Relaxed structures from a DFT study of Be on Ti's site in SrTiO3 (Pm-3m)

They can include metastable forms and reference structures, such as a clean host or a free molecule. Learned potentials proposed many of the starting structures, and made any amorphous part.

A periodic cell (BeO36Sr12Ti11, charge -2), relaxed in r2SCAN with forces of up to 0.26 eV/Å left:
60
Lattice="3.9067 7.8133 3.9067 3.9067 3.9067 -7.8133 -3.9067 7.8133 -3.9067" pbc="T T T"
Sr 0.099 11.81 -11.619
O -0.007 9.763 -9.756
Ti 1.971 9.828 -9.748
O 1.976 11.655 -9.742
Sr 0.079 11.786 -7.868
Sr 0.016 7.821 -7.811
O 1.975 9.712 -7.805
O 2.003 13.718 -7.845
Sr 3.953 15.686 -7.766
Sr 3.99 7.757 -7.728
O 0.005 9.782 -5.93
Ti 1.957 9.759 -5.864
O 1.958 11.718 -5.912
Ti 1.969 13.684 -5.92
O 1.956 15.626 -5.866
Ti 2.017 5.875 -5.833
O 3.844 5.879 -5.825
O 1.9 7.819 -5.846
O 3.903 9.723 -5.84
Ti -1.928 9.781 -5.796
O 3.904 13.66 -5.845
O -1.92 9.786 -3.969
Sr 0.001 3.915 -3.891
O -1.942 5.857 -3.914
O 1.881 5.876 -3.901
Sr 3.952 7.799 -3.922
O 1.893 9.786 -3.912
O 5.864 9.777 -3.905
Sr -0.016 11.706 -3.86
Sr 3.926 11.721 -3.902
O 1.912 13.653 -3.933
O 5.862 13.665 -3.907
Sr -0.055 7.879 -3.827
O 1.967 3.913 -2.006
O 3.901 5.88 -2.014
O 3.881 9.748 -1.993
O 1.947 11.718 -1.95
Ti 1.994 13.687 -1.973
O 3.874 13.659 -2.003
O 1.96 15.626 -1.986
O 0.008 5.807 -1.931
Ti 1.948 5.852 -1.949
O 1.902 7.812 -1.947
O -0.033 9.81 -1.905
Ti 1.892 9.778 -1.937
Ti 5.839 9.78 -1.912
O -1.905 11.691 -1.905
O 5.829 11.72 -1.947
O 0.002 13.682 -1.95
Be -1.643 10.083 -1.642
O 1.973 5.816 -0.003
Sr -0.014 7.844 -0.013
Sr 3.909 7.814 0.02
O 1.966 9.753 -0.003
O 5.811 9.753 -0.032
O 1.929 7.795 1.929
O 1.928 11.682 1.927
Ti 1.993 5.827 1.994
Ti 1.975 9.775 1.976
O 3.906 9.758 1.953

A periodic cell (BeO78Sr26Ti25, charge -2), relaxed in r2SCAN:
130
Lattice="11.72 3.9067 0 0 11.72 -3.9067 3.9067 0 11.72" pbc="T T T"
O 3.92 9.707 -1.954
Ti 5.854 9.769 -1.951
O 5.816 11.723 -1.951
O 7.805 13.658 -1.967
Ti 9.759 13.682 -1.952
O 1.943 7.768 -1.934
O 11.715 9.743 -1.941
Ti 1.954 9.833 -1.94
O 7.812 9.785 -1.949
Ti 9.776 9.764 -1.935
O 1.98 11.643 -1.93
O 9.769 11.718 -1.945
O 11.715 13.659 -1.944
O 1.977 1.973 -0.071
O 5.822 1.958 0.007
Sr 3.882 3.88 0.042
Sr 7.825 3.913 0.011
O 1.964 5.811 0.016
O 5.838 5.861 -0.005
O 9.762 5.867 -0.009
Sr 3.903 7.807 0.005
Sr 7.832 7.805 0.001
O 1.968 9.72 0.016
O 5.863 9.759 0
O 9.765 9.768 0.006
Sr 7.807 11.732 -0.003
Sr 11.736 11.718 0.003
Sr 3.879 11.76 -0.024
O 9.764 13.674 0.001
Sr 0.09 0.096 0.093
Sr 11.805 7.745 0.078
O 7.779 5.861 1.94
O 5.868 7.825 1.949
O 5.848 11.722 1.929
Ti 9.787 13.683 1.947
O 11.73 13.692 1.944
O 3.879 2.001 2.009
Ti 5.801 1.972 1.98
O 2.01 3.878 2.014
O 5.86 3.913 1.954
O 9.745 3.903 1.956
Ti 1.984 5.796 1.978
O 3.905 5.882 1.969
Ti 5.898 5.871 1.953
Ti 9.838 5.871 1.95
O 11.648 5.885 1.984
O 1.94 7.804 1.975
O 9.716 7.83 1.961
Ti 1.959 9.747 1.95
O 11.73 9.727 1.959
O 3.908 9.764 1.967
Ti 5.864 9.777 1.954
O 7.816 9.802 1.957
Ti 9.779 9.763 1.961
O 9.799 11.723 1.954
O 7.831 13.663 1.959
Be 2.298 2.297 2.302
Sr 11.802 3.98 3.837
O 2.003 2.007 3.883
O 5.883 1.962 3.902
Sr 7.828 3.91 3.9
O 5.864 5.868 3.912
O 9.71 5.864 3.919
Sr 3.911 7.817 3.908
Sr 7.825 7.818 3.905
Sr 11.762 7.784 3.881
O 5.869 9.768 3.903
O 9.773 9.775 3.912
O 13.675 9.77 3.923
Sr 3.913 11.736 3.913
Sr 7.816 11.729 3.923
Sr 11.732 11.715 3.91
O 9.802 13.672 3.905
O 13.664 13.687 3.911
Sr 3.965 3.954 3.961
O 1.968 0.009 5.828
O 11.726 5.864 5.816
Ti 13.695 5.866 5.802
O 5.867 7.818 5.843
O 5.86 11.712 5.845
O 3.913 1.971 5.86
Ti 5.876 1.956 5.896
O 5.875 3.916 5.851
O 9.765 3.911 5.866
O 3.911 5.864 5.867
Ti 5.873 5.879 5.878
O 7.816 5.87 5.891
Ti 9.774 5.863 5.85
O 9.773 7.817 5.866
O 13.676 7.821 5.884
O 3.912 9.759 5.851
Ti 5.862 9.787 5.871
O 7.82 9.767 5.86
Ti 9.762 9.774 5.871
O 11.723 9.768 5.867
Ti 13.671 9.776 5.879
O 9.782 11.721 5.863
O 13.676 11.726 5.863
Ti 9.767 13.676 5.866
O 11.726 13.677 5.884
Ti 13.687 13.693 5.874
O 5.865 1.939 7.775
Sr 3.92 3.903 7.835
Sr 7.812 3.908 7.827
Sr 11.737 3.916 7.797
O 5.849 5.877 7.811
O 9.79 5.861 7.811
O 13.659 5.851 7.802
Sr 3.914 7.837 7.837
Sr 7.811 7.829 7.828
Sr 11.729 7.807 7.809
O 5.862 9.738 7.808
O 9.775 9.768 7.816
O 13.678 9.783 7.822
Sr 11.704 11.737 7.831
O 13.688 13.672 7.817
Sr 7.743 11.803 7.896
O 7.832 1.945 9.717
O 3.901 1.96 9.741
O 5.871 3.907 9.715
Ti 5.872 1.973 9.839
O 9.773 3.904 9.765
O 13.682 3.908 9.772
O 11.722 5.842 9.772
Ti 5.861 5.88 9.781
O 7.821 5.857 9.75
Ti 9.77 5.856 9.77
Ti 13.684 5.862 9.755
O 9.796 7.808 9.762
O 13.649 7.814 9.755

A periodic cell (BeO36Sr12Ti11, charge -2), relaxed in r2SCAN with forces of up to 0.33 eV/Å left:
60
Lattice="3.9067 7.8133 3.9067 3.9067 3.9067 -7.8133 -3.9067 7.8133 -3.9067" pbc="T T T"
O 0.003 9.898 -9.864
Sr 0.084 11.745 -7.859
O 2.059 5.959 -7.806
Sr 0.037 7.804 -7.822
O 1.85 9.718 -7.808
O -1.824 9.858 -7.787
O 2.087 13.698 -7.728
O 3.912 9.895 -5.974
Ti 1.984 9.755 -5.869
O 1.828 11.697 -5.873
Ti 1.962 13.654 -5.913
O 5.728 15.628 -5.948
O 3.849 5.714 -5.761
Ti 2.037 5.82 -5.849
O 2.073 7.809 -5.768
O 0.026 9.624 -5.75
Ti -1.92 9.748 -5.807
Ti 5.86 13.649 -5.84
O 3.915 13.548 -5.698
O 2.081 15.624 -5.739
Sr 0.057 7.744 -3.957
Sr 4.016 7.712 -3.993
O 1.814 5.75 -3.898
O -1.804 5.911 -3.898
Sr -3.85 7.821 -3.881
O -1.976 9.661 -3.867
O 5.724 9.683 -3.875
O 2.092 9.815 -3.894
Sr -0.009 11.671 -3.865
Sr 3.918 11.689 -3.908
O 1.802 13.581 -3.867
Be -1.614 9.432 -2.274
O 3.904 5.976 -2.066
O -0.014 9.79 -2.079
O 3.88 13.774 -2.074
O 0.028 2.084 -2.021
Ti -1.935 5.872 -1.982
O 1.84 7.782 -2.034
Ti 1.919 9.722 -1.97
O 5.703 11.701 -2.03
Ti 1.982 13.653 -1.985
O 1.848 15.627 -2.019
Ti 1.967 5.835 -1.935
O -1.798 7.812 -1.942
Ti 5.853 9.749 -1.931
O 2.026 11.687 -1.868
O 2.105 3.898 -1.831
O 0.016 5.703 -1.808
O 3.902 9.633 -1.802
O 0.01 13.596 -1.786
Sr -0.04 11.638 -0.065
O 2.094 5.967 0.006
Sr -0.02 7.818 -0.041
Sr 3.919 7.793 0.018
O 1.841 9.667 0.009
Sr 3.901 11.685 0.005
Sr 0.083 3.819 0.073
O 1.886 3.972 1.883
Ti 1.985 5.795 1.966
O 2.087 7.845 2.07

A periodic cell (BeO36Sr12Ti11, charge -2), relaxed in r2SCAN with forces of up to 0.16 eV/Å left:
60
Lattice="3.9067 7.8133 3.9067 3.9067 3.9067 -7.8133 -3.9067 7.8133 -3.9067" pbc="T T T"
O 0 9.775 -9.763
O 1.95 11.742 -9.765
Be 1.93 13.61 -9.743
O 1.956 5.867 -7.809
O 1.954 9.77 -7.808
Sr 0.023 11.738 -7.849
O 1.947 13.662 -7.84
Sr 3.871 15.606 -7.847
Ti 1.946 13.67 -5.963
O 1.956 3.911 -5.861
O 0 5.859 -5.86
Ti 2.055 5.86 -5.855
O 3.935 5.852 -5.857
O 1.966 7.815 -5.857
O 5.856 7.815 -5.858
O 0.002 9.756 -5.861
Ti 1.959 9.768 -5.867
O 3.899 9.775 -5.857
O 1.945 11.718 -5.861
O 3.902 13.67 -5.866
O 1.957 15.624 -5.871
O 5.857 15.626 -5.861
Ti 5.878 9.689 -5.84
Ti -1.951 9.766 -5.757
O -1.951 5.868 -3.909
O 1.959 5.856 -3.905
Sr -3.883 7.824 -3.883
Sr -0.042 7.837 -3.874
Sr 3.948 7.787 -3.941
O -1.953 9.763 -3.889
O 1.946 9.772 -3.909
O 5.861 9.773 -3.905
Sr -0.039 11.689 -3.858
Sr 3.922 11.716 -3.915
O 1.956 13.677 -3.907
Sr 3.914 15.629 -3.924
O 1.953 17.575 -3.912
O 0.004 1.963 -1.953
O 1.961 3.909 -1.952
Ti -1.974 5.937 -1.974
O 0.006 5.865 -1.957
O 3.905 5.868 -1.956
O 1.953 7.812 -1.958
O -0.021 9.759 -1.951
Ti 1.851 9.764 -1.958
O 3.909 9.769 -1.957
O 1.948 11.718 -1.952
O 0.003 13.673 -1.959
Ti 1.996 13.674 -1.999
O 1.949 15.63 -1.956
Ti 1.947 5.86 -1.947
Ti 5.814 9.765 -1.911
Sr 0.04 3.872 0.039
O 1.952 5.862 -0.008
Sr -0.031 7.839 -0.031
Sr 3.898 7.809 0.016
O 1.954 9.768 -0.005
Sr 3.89 11.724 0.007
O 1.958 7.83 1.951
Ti 1.952 9.769 1.952

A periodic cell (BeO36Sr12Ti11, charge +2), relaxed in HSE06 with forces of up to 0.17 eV/Å left:
60
Lattice="3.9067 7.8133 3.9067 3.9067 3.9067 -7.8133 -3.9067 7.8133 -3.9067" pbc="T T T"
Ti 2.03 9.661 -9.684
O 0.048 9.819 -9.691
O 1.92 11.886 -9.631
O 2.442 13.121 -9.148
O 1.802 13.496 -7.932
O 2.036 9.784 -7.788
Sr 0.03 7.826 -7.711
Sr 4.004 11.624 -7.665
Sr -0.016 11.696 -7.735
Sr 3.965 15.665 -7.725
O 3.906 6.061 -6.066
O 3.882 13.69 -5.952
O 2.022 3.938 -5.874
O -0.031 9.82 -5.936
O 5.843 11.745 -5.856
O 1.983 15.633 -5.938
Ti 2.06 5.903 -5.845
O -1.934 7.838 -5.828
O 1.851 7.845 -5.835
Ti -1.897 9.8 -5.771
Ti 1.979 9.785 -5.768
O 1.947 11.736 -5.787
O 3.872 9.752 -5.733
Ti 2.038 13.678 -5.693
Sr 0.12 3.928 -3.863
O 2.052 5.91 -3.935
O -2.025 5.961 -3.857
Sr 0.054 7.772 -3.921
Sr 4.007 7.775 -3.935
Sr -3.852 7.871 -3.857
O 5.955 9.783 -3.912
O -1.878 9.874 -3.892
Sr 4.011 11.745 -3.866
Sr 0.02 11.796 -3.906
O 2.023 13.718 -3.892
O 5.742 13.709 -3.938
O 1.729 9.789 -3.83
Be -2.337 10.257 -2.414
O -1.937 3.954 -1.954
O 1.939 3.957 -1.988
O -0.01 5.897 -2.012
O 3.928 9.813 -2.032
O -1.887 11.722 -1.978
O -0.006 13.737 -2.007
O -0.028 1.97 -1.928
Ti 2.014 5.907 -1.924
O 3.924 5.929 -1.939
O 1.83 7.89 -1.947
Ti 2.17 9.789 -1.929
Ti 6.001 9.782 -1.896
O 1.791 11.703 -1.917
O 3.862 13.612 -1.864
Ti 1.997 13.688 -1.832
Sr -0.022 4.007 -0.056
O 1.911 5.89 -0.019
O 1.889 9.786 -0.047
O 5.804 9.761 -0.032
Sr 3.978 7.818 0.086
Ti 2.042 5.8 2.018
Ti 1.991 9.703 1.987

A periodic cell (BeO36Sr12Ti11, charge +1, net moment 1 μB), relaxed in HSE06 with forces of up to 0.21 eV/Å left:
60
Lattice="3.9067 7.8133 3.9067 3.9067 3.9067 -7.8133 -3.9067 7.8133 -3.9067" pbc="T T T"
O 0.11 9.783 -9.783
O 1.068 13.027 -9.837
O -1.902 9.784 -7.881
O 2.006 9.944 -7.88
O 2.137 5.828 -7.783
O 2.19 13.692 -7.759
Sr -0.098 11.623 -7.746
Sr 3.951 15.653 -7.713
O 1.924 7.803 -5.953
O 2.086 3.936 -5.856
Ti 1.797 5.797 -5.895
O 3.954 9.616 -5.874
Ti 5.844 9.602 -5.851
Ti 1.929 9.729 -5.901
O 0.062 9.825 -5.935
O 5.794 11.689 -5.855
O 0.043 13.584 -5.933
Ti 1.956 13.614 -5.921
Ti -2.008 9.683 -5.845
O 2.093 11.705 -5.827
Ti 5.845 13.524 -5.85
O 1.95 15.627 -5.836
O 3.964 5.999 -5.655
O 3.978 13.747 -5.707
O -1.913 9.796 -4.09
Sr -0.006 7.836 -3.962
Sr 7.738 11.599 -3.978
O 1.939 5.934 -3.941
O 1.947 9.739 -3.906
O 5.881 9.751 -3.91
Sr -0.05 11.63 -3.928
Sr 3.848 11.629 -3.932
O 1.91 13.617 -3.878
Sr 3.84 15.603 -3.92
O -1.899 6.003 -3.842
Sr 3.89 7.859 -3.828
O 1.844 3.954 -2.054
Ti -1.913 5.656 -1.958
Ti 1.923 5.835 -1.994
O 3.942 9.851 -1.952
O 3.908 13.548 -2.014
Ti 1.867 13.634 -2.014
O 2.068 15.593 -2.037
O -1.797 3.901 -1.936
O -0.003 6.094 -1.945
O 2.107 7.821 -1.907
O -0.027 9.576 -1.944
Ti 1.854 9.714 -1.938
Ti 5.826 9.739 -1.934
O -1.749 11.652 -1.862
O 1.855 11.699 -1.879
O 0.017 13.754 -1.921
Be -1.485 10.09 -1.524
Sr 0.086 3.815 0.011
O 1.996 5.778 0.001
Sr 3.899 7.748 -0.037
O 1.908 9.753 0.028
Sr 3.893 11.616 -0.036
Sr 0.069 7.751 0.061
O 3.914 9.643 1.858

A periodic cell (BeO36Sr12Ti11), relaxed in HSE06 with forces of up to 0.10 eV/Å left:
60
Lattice="3.9067 7.8133 3.9067 3.9067 3.9067 -7.8133 -3.9067 7.8133 -3.9067" pbc="T T T"
O 0.097 9.715 -9.78
O 1.084 12.829 -9.791
Be 2.312 13.898 -9.378
O 2.014 9.935 -7.878
O 2.06 5.832 -7.804
Sr -0.067 11.703 -7.829
Sr 3.932 15.628 -7.752
O 2.159 13.751 -7.732
O 0.075 9.854 -5.99
O 2.078 3.925 -5.876
Ti 1.848 5.802 -5.891
O -1.816 7.79 -5.941
O 1.911 7.808 -5.94
O 3.951 9.607 -5.855
Ti -1.99 9.713 -5.864
Ti 1.928 9.75 -5.919
O 5.765 11.687 -5.854
Ti 5.847 13.524 -5.852
O 0.031 13.559 -5.925
Ti 1.952 13.638 -5.922
Ti 5.852 9.589 -5.848
O 2.117 11.71 -5.832
O 1.901 15.628 -5.8
O 3.914 5.975 -5.717
O 3.974 13.78 -5.737
O -1.821 9.867 -4.136
Sr -0.02 7.842 -3.965
O 1.881 5.935 -3.917
Sr 3.89 7.794 -3.879
O 1.909 9.748 -3.906
O 5.892 9.734 -3.91
Sr 3.863 11.642 -3.925
Sr 7.773 11.644 -3.93
Sr -0.036 11.654 -3.932
O 1.919 13.619 -3.873
Sr 3.855 15.601 -3.919
O -1.906 6.002 -3.845
O 1.791 3.971 -2.069
Ti -1.913 5.655 -1.955
Ti 1.894 5.834 -1.996
Ti 1.838 9.709 -1.952
O 3.927 9.868 -1.977
O 3.913 13.537 -2
Ti 1.891 13.647 -2.007
O -1.752 3.902 -1.944
O -0.018 6.154 -1.944
O 2.119 7.829 -1.914
O -0.042 9.557 -1.915
Ti 5.809 9.733 -1.939
O -1.767 11.637 -1.886
O 1.834 11.706 -1.879
O 0.018 13.771 -1.925
O 5.894 9.807 -0.079
Sr 3.895 11.627 -0.06
O 1.98 5.784 0.007
Sr 3.887 7.752 -0.031
O 1.928 9.75 0.028
Sr 0.119 3.731 0.088
Sr 0.058 7.755 0.058
O 3.919 9.611 1.898

A periodic cell (BeO36Sr12Ti11, charge -2), relaxed in HSE06 with forces of up to 0.15 eV/Å left:
60
Lattice="3.9067 7.8133 3.9067 3.9067 3.9067 -7.8133 -3.9067 7.8133 -3.9067" pbc="T T T"
Sr 0.089 11.801 -11.623
Ti 1.981 9.816 -9.734
O 1.832 11.575 -9.684
Sr 0.063 11.784 -7.872
O 1.976 5.931 -7.836
Sr 0.021 7.814 -7.816
O 1.938 9.601 -7.808
O 2.056 13.804 -7.842
O 2.065 11.712 -6.002
O -0.021 13.56 -5.979
O 3.881 9.595 -5.886
Ti 1.966 9.745 -5.869
O -0.004 9.919 -5.913
Ti 1.986 13.687 -5.91
O 3.889 17.425 -5.893
Ti 1.999 5.885 -5.831
O 3.76 6.001 -5.801
O 1.731 7.819 -5.764
Ti -1.917 9.769 -5.818
O 5.694 11.69 -5.82
O 3.883 13.779 -5.813
O 1.808 15.615 -5.799
O -1.975 9.687 -4.05
Sr 0.004 3.906 -3.906
O 1.825 5.774 -3.911
O -1.914 5.911 -3.929
Sr 3.952 7.799 -3.915
O 5.811 9.691 -3.92
O 1.926 9.858 -3.926
Sr -0.009 11.695 -3.886
Sr 3.914 11.707 -3.925
O 1.851 13.564 -3.943
Sr -0.054 7.883 -3.811
O 5.945 11.708 -2.051
O 3.833 13.516 -2.056
O 2.082 15.611 -2.093
Ti 1.952 5.841 -1.956
O 2.017 7.809 -2.049
O 3.872 9.874 -1.959
O -1.779 11.703 -1.969
Ti 2.002 13.683 -1.976
O 1.816 3.91 -1.927
O 0.005 5.942 -1.899
O -0.031 9.711 -1.941
Ti 1.915 9.778 -1.938
Ti 5.858 9.786 -1.918
O 1.809 11.712 -1.887
O -0.02 13.822 -1.904
Be -1.497 10.196 -1.554
O 5.849 9.847 -0.072
O 2.005 5.886 -0.016
Sr 0.001 7.841 -0.022
Sr 3.91 7.796 -0.004
O 1.913 9.667 -0.024
Sr 0.11 3.842 0.078
Sr 0.097 11.799 0.074
O 2.056 11.642 1.831
O 3.887 9.602 1.887
Ti 2.013 5.85 2.003
Ti 2 9.773 1.977

A periodic cell (BeO36Sr12Ti11, charge -1, net moment 1 μB), relaxed in HSE06 with forces of up to 0.11 eV/Å left:
60
Lattice="3.9067 7.8133 3.9067 3.9067 3.9067 -7.8133 -3.9067 7.8133 -3.9067" pbc="T T T"
Sr 0.029 11.755 -11.674
O 1.884 11.599 -9.687
Sr 0.042 11.751 -7.859
O 2.1 5.935 -7.796
O 1.989 9.622 -7.819
O 2.109 13.806 -7.811
O 2.061 11.706 -5.991
Ti 1.83 5.891 -5.909
O 3.9 9.614 -5.864
Ti 1.926 9.758 -5.885
O -0.001 9.889 -5.888
O 0.012 13.582 -5.918
Ti 1.982 13.696 -5.914
O 3.906 17.462 -5.881
O 1.754 7.816 -5.8
Ti 5.851 9.736 -5.794
Ti -1.966 9.773 -5.811
O 5.744 11.673 -5.785
O 1.86 15.606 -5.774
O 3.926 13.748 -5.749
O 3.773 5.939 -5.593
O 1.963 2.04 -3.971
O 2.032 5.775 -3.986
O -2.055 9.696 -4.031
O -1.95 5.914 -3.938
Sr 3.919 7.825 -3.884
O 5.849 9.661 -3.923
O 1.934 9.848 -3.92
Sr -0.029 11.698 -3.887
Sr 3.864 11.7 -3.943
O 1.903 13.551 -3.91
Sr 3.887 15.668 -3.941
Sr -0.109 7.91 -3.824
O 2.008 7.803 -2.05
O 5.909 11.694 -2.094
O 2.078 15.605 -2.084
Ti -1.948 5.93 -1.958
O 0.04 5.909 -2.026
O -0.023 9.732 -1.957
Ti 1.901 9.782 -1.96
O 3.882 9.833 -1.952
O -1.82 11.689 -1.981
O 3.884 13.535 -1.998
Ti 1.907 13.691 -1.988
O 1.852 3.916 -1.944
Ti 1.961 5.854 -1.919
Ti 5.835 9.807 -1.912
O 1.862 11.706 -1.872
O -0.005 13.781 -1.947
Be -1.491 10.197 -1.545
Sr 0.065 3.892 0.032
O 1.966 5.889 -0.034
Sr -0.023 7.839 -0.034
Sr 3.9 7.807 -0.018
O 1.901 9.653 -0.008
Sr 3.895 11.72 0.007
Sr 0.085 11.804 0.084
O 3.896 9.621 1.843
O 2.056 11.643 1.848
Ti 1.979 9.773 1.93

A periodic cell (BeO36Sr12Ti11, charge +2), relaxed in DD-RSH-CAM with forces of up to 0.22 eV/Å left:
60
Lattice="3.9067 7.8133 3.9067 3.9067 3.9067 -7.8133 -3.9067 7.8133 -3.9067" pbc="T T T"
Ti 2.027 9.649 -9.684
O 0.049 9.812 -9.708
O 1.886 11.885 -9.621
O 2.393 13.116 -9.156
O 1.789 13.486 -7.937
O 2.022 9.773 -7.789
Sr 0.03 7.833 -7.7
Sr 4.001 11.621 -7.671
Sr -0.013 11.694 -7.728
Sr 3.964 15.669 -7.726
O 3.884 6.074 -6.072
O 2.027 3.938 -5.869
O -0.028 9.819 -5.911
O 5.847 11.751 -5.858
O 3.883 13.686 -5.94
O 1.996 15.625 -5.926
Ti 2.055 5.906 -5.845
O -1.938 7.838 -5.823
O 1.851 7.851 -5.834
Ti -1.899 9.802 -5.777
Ti 1.98 9.789 -5.772
O 1.953 11.739 -5.781
O 3.875 9.758 -5.748
Ti 2.037 13.673 -5.682
Sr 0.126 3.935 -3.865
O 2.038 5.903 -3.929
O -2.014 5.952 -3.855
Sr 0.062 7.769 -3.925
Sr 4.014 7.759 -3.944
Sr -3.855 7.881 -3.854
O 5.946 9.779 -3.914
O -1.916 9.884 -3.906
Sr 4.023 11.746 -3.869
Sr 0.016 11.782 -3.908
O 2.017 13.719 -3.888
O 5.748 13.71 -3.938
O 1.77 9.788 -3.825
Be -2.363 10.268 -2.426
O -1.934 3.95 -1.953
O 1.934 3.962 -1.991
O -0.012 5.9 -1.997
O 1.855 7.893 -1.95
O 3.942 9.816 -2.016
O -1.915 11.736 -1.997
O 0.002 13.725 -1.996
O -0.025 1.971 -1.945
Ti 2.017 5.911 -1.921
O 3.929 5.922 -1.933
Ti 2.196 9.784 -1.926
Ti 5.998 9.779 -1.906
O 1.817 11.695 -1.913
O 3.865 13.622 -1.872
Ti 2 13.687 -1.831
Sr -0.027 4.01 -0.058
O 1.89 9.784 -0.05
O 1.923 5.894 -0.018
O 5.829 9.768 -0.036
Sr 3.981 7.819 0.094
Ti 2.042 5.809 2.016
Ti 1.994 9.707 1.986

A periodic cell (BeO36Sr12Ti11, charge +1, net moment 1 μB), relaxed in DD-RSH-CAM with forces of up to 0.13 eV/Å left:
60
Lattice="3.9067 7.8133 3.9067 3.9067 3.9067 -7.8133 -3.9067 7.8133 -3.9067" pbc="T T T"
O 0.107 9.786 -9.78
O 1.063 13.066 -9.825
O 2.008 9.917 -7.876
O 2.121 5.825 -7.783
Sr -0.099 11.614 -7.733
O 2.195 13.707 -7.744
Sr 3.95 15.653 -7.713
O 2.073 3.936 -5.85
Ti 1.785 5.8 -5.892
O 1.926 7.799 -5.943
O 3.954 9.631 -5.862
Ti -2.009 9.68 -5.86
Ti 1.931 9.725 -5.897
O 0.061 9.806 -5.942
O 5.809 11.685 -5.856
O 0.041 13.602 -5.936
Ti 1.96 13.618 -5.914
Ti 5.85 9.616 -5.848
O 2.077 11.702 -5.845
Ti 5.851 13.523 -5.848
O 1.963 15.632 -5.834
O 3.958 6.016 -5.664
O 3.976 13.724 -5.713
O -1.909 9.792 -4.121
Sr -0.009 7.836 -3.958
O 2.003 17.598 -3.983
O 1.934 5.924 -3.943
O 1.941 9.737 -3.906
O 5.884 9.759 -3.91
Sr -0.051 11.624 -3.927
Sr 3.843 11.633 -3.933
O 1.915 13.618 -3.88
Sr 3.832 15.595 -3.916
O -1.904 5.985 -3.844
Sr 3.896 7.856 -3.824
O 1.863 3.951 -2.056
Ti -1.911 5.647 -1.953
Ti 1.934 5.833 -1.998
O 3.941 9.835 -1.961
Ti 1.874 13.633 -2.019
O 3.904 13.561 -2.016
O 2.049 15.586 -2.037
O -1.817 3.892 -1.943
O -0.003 6.063 -1.946
O 2.075 7.821 -1.915
O -0.016 9.616 -1.931
Ti 1.861 9.722 -1.928
Ti 5.825 9.739 -1.939
O -1.752 11.672 -1.857
O 1.872 11.699 -1.885
O 0.021 13.741 -1.918
Be -1.474 10.121 -1.5
Sr 0.098 3.809 0.01
O 1.995 5.773 0
Sr 3.9 7.747 -0.039
O 1.914 9.748 0.025
Sr 3.904 11.607 -0.041
Sr 0.072 7.748 0.061
O 3.909 9.653 1.857
Sr 3.834 7.698 3.834

A periodic cell (BeO36Sr12Ti11), relaxed in DD-RSH-CAM with forces of up to 0.13 eV/Å left:
60
Lattice="3.9067 7.8133 3.9067 3.9067 3.9067 -7.8133 -3.9067 7.8133 -3.9067" pbc="T T T"
O 0.106 9.727 -9.778
O 1.072 12.884 -9.781
Be 2.312 13.927 -9.353
O 2.019 9.912 -7.881
O 2.056 5.828 -7.805
Sr -0.056 11.709 -7.829
Sr 3.928 15.625 -7.755
Sr 3.876 19.462 -7.831
O 2.163 13.764 -7.715
O 0.074 9.838 -6.001
O 2.064 3.928 -5.872
Ti 1.842 5.806 -5.889
O -1.832 7.78 -5.944
O 1.91 7.807 -5.937
Ti -1.989 9.706 -5.885
Ti 1.924 9.746 -5.92
O 5.782 11.693 -5.857
Ti 5.85 13.527 -5.851
O 0.026 13.583 -5.923
Ti 1.952 13.636 -5.913
O 3.949 9.624 -5.849
Ti 5.853 9.61 -5.845
O 2.102 11.707 -5.845
O 1.924 15.631 -5.802
O 3.892 5.997 -5.713
O 3.971 13.755 -5.739
O -1.819 9.857 -4.17
Sr -0.02 7.846 -3.959
O 1.878 5.927 -3.919
Sr 3.888 7.792 -3.875
O 1.906 9.748 -3.907
O 5.894 9.74 -3.909
Sr -0.04 11.641 -3.933
Sr 3.856 11.64 -3.926
O 1.923 13.616 -3.871
Sr 3.846 15.594 -3.915
O -1.906 5.989 -3.841
O 1.815 3.966 -2.074
O -1.778 3.889 -1.951
Ti -1.908 5.635 -1.953
Ti 1.898 5.827 -2.001
O 3.935 9.85 -1.978
Ti 1.892 13.641 -2.009
O 3.909 13.552 -2.001
O -0.022 6.12 -1.945
O 2.091 7.825 -1.915
O -0.037 9.595 -1.899
Ti 1.842 9.707 -1.948
Ti 5.817 9.732 -1.945
O -1.777 11.661 -1.88
O 1.853 11.7 -1.878
O 0.021 13.751 -1.921
O 5.893 9.81 -0.089
Sr 3.902 11.622 -0.061
O 1.982 5.783 0.005
Sr 3.891 7.745 -0.032
O 1.932 9.744 0.023
Sr 0.139 3.718 0.096
Sr 0.061 7.751 0.057
O 3.915 9.628 1.891

A periodic cell (BeO36Sr12Ti11, charge -2), relaxed in DD-RSH-CAM with forces of up to 0.20 eV/Å left:
60
Lattice="3.9067 7.8133 3.9067 3.9067 3.9067 -7.8133 -3.9067 7.8133 -3.9067" pbc="T T T"
Sr 0.115 11.82 -11.6
Ti 1.987 9.795 -9.729
O 1.859 11.548 -9.693
Sr 0.079 11.798 -7.885
O 1.966 5.909 -7.839
Sr 0.021 7.814 -7.813
O 1.951 9.607 -7.809
O 2.063 13.802 -7.825
O 2.046 11.712 -5.994
O -0.021 13.589 -5.98
O 3.881 9.609 -5.869
Ti 1.957 9.742 -5.875
O -0.002 9.894 -5.936
Ti 1.986 13.688 -5.897
O 3.881 17.446 -5.881
Ti 1.975 5.884 -5.829
O 3.731 5.974 -5.811
O 1.747 7.82 -5.78
Ti -1.916 9.771 -5.843
O 5.715 11.692 -5.837
O 3.882 13.753 -5.811
O 1.833 15.613 -5.805
O -1.97 9.7 -4.083
O 1.821 5.792 -3.909
O -1.921 5.892 -3.935
Sr 3.959 7.786 -3.924
O 5.821 9.713 -3.92
O 1.906 9.841 -3.926
Sr -0.021 11.685 -3.884
Sr 3.911 11.708 -3.922
O 1.854 13.575 -3.945
Sr -0.078 7.896 -3.805
O 3.831 13.539 -2.059
O 2.057 15.606 -2.094
O 1.839 3.91 -1.955
Ti 1.947 5.837 -1.962
O 1.982 7.809 -2.028
O 3.87 9.844 -1.974
O 5.914 11.704 -2.032
Ti 1.992 13.683 -1.972
O 0.004 5.906 -1.908
O -0.013 9.74 -1.924
Ti 1.929 9.783 -1.934
Ti 5.857 9.783 -1.927
O -1.786 11.716 -1.943
O 1.836 11.713 -1.906
O -0.018 13.801 -1.918
Be -1.447 10.243 -1.501
O 5.83 9.827 -0.075
O 2.001 5.864 -0.016
Sr -0.006 7.848 -0.024
Sr 3.909 7.801 -0.005
O 1.924 9.68 -0.023
Sr 3.908 11.718 -0.004
Sr 0.131 3.827 0.097
Sr 0.112 11.808 0.083
O 2.028 11.641 1.845
O 3.882 9.631 1.889
Ti 2.011 5.86 2.001
Ti 1.994 9.769 1.974
